Simulation summary

- Ga2 I1 N1 [No. 187]: r2SCAN+rVV10 volume 21.4 Å³/atom
- Cd2 F8 K1 Sc1 [No. 8]: DFT (PBE) mean distance from the Cd site to its 5 nearest neighbours 2.236 Å
- Re3 S4 Ta1 Te4 [No. 160]: DFT-LDA density of states within about 0.4 eV of the Fermi level 0.398 states/eV per atom
- yavapaiite-type BaGeP2O8: DFT (PBEsol) volume 13.1 Å³/atom [measured: volume = 12.95 Å³/atom (293 K, diffraction)]
- Pd2 Sn2 Ti1 Zr1 [No. 115], under 2 GPa pressure: DFT (PBEsol) volume 19.8 Å³/atom
- SnSiC2 [P3m1]: DFT-LDA electron effective mass 0.33 m_e
- Ge5 Si3 Sn2 [No. 5], ε_[100] = -3%, uniaxial: GFN1-xTB (tight binding) energy relative to the unstrained cell 5.606 meV/atom, uniaxial stress, positive in tension -2.346 GPa
- Hf3Nb5C2N6 [Amm2], +2% biaxial strain in the (001) plane: r2SCAN meta-GGA lattice constant a 4.513 Å, lattice constant b 6.545 Å, lattice constant c 12.48 Å, density 9.982 g/cm³, mean distance to the nearest neighbour 2.207 Å, shortest distance from N to its first shell of neighbours 2.186 Å